First-principles data

According to rSCAN, hexagonal Ru2TaN3 in P-6m2 has a theoretical band gap of 0.0 eV. At the RPBE+D3 level, tetragonal HgBrI in P-4m2 shows a theoretical band gap of 1.0 eV. Experimentally, HgBrI (alloy, Cmc21) has a band gap of 2.7 eV (approximate absorption edge from UV-vis diffuse reflectance). At the HSE06@PBE level, trigonal GaInP2 in P3m1 (+2% [0001] uniaxial strain) shows a theoretical band gap of 1.4 eV. Measurements on unstrained GaInP2 (phase not stated) find a band gap of 1.86 eV (lattice-matched to GaAs; varies with ordering). According to vdW-DF2, trigonal PtSeTe in P3m1 (P = 1 GPa) (remark: doubtful: it relaxed to a cell whose proportions differ from the given one's by over 8%) has a V/N of 26 A^3/atom. According to LDA, trigonal GaIn3Se2S2 in P3m1 (-3.6% (0001) biaxial strain, out-of-plane dimension fixed) has a theoretical E_g^dir of 1.068 eV. According to PBEsol+D3(BJ), cubic HgTe in F-43m has a Voigt–Reuss–Hill shear modulus of 13.44 GPa, a Hill-averaged Young's modulus of 37.22 GPa, an elastic stiffness constant C44 of 19.78 GPa, a speed of sound (shear waves, polycrystal) of 1.301 km s⁻¹ and an elastic Debye temperature θ_D of 134.7 K. In the lab, it shows a shear modulus of 14.7 GPa, a Young's modulus of 39.4 GPa (290 K, Hill average from single-crystal stiffnesses), a C44 of 21.16 GPa (single crystal, 290 K, ultrasonic) and a Debye temperature of 147.5 K (calorimetric, limit T to 0 K). According to SevenNet-l3i5 (machine-learned potential), zinc blende InAs in F-43m ((110)-plane biaxial strain: +0.75%) has a strain energy per atom of 0.895 meV per atom and a half-trace of the in-plane stress tensor (compression negative) of 0.645 GPa. At the PBEsol level, trigonal Al2YScO6 in P-3m1 shows an elastic Debye temperature θ_D of 700.9 K.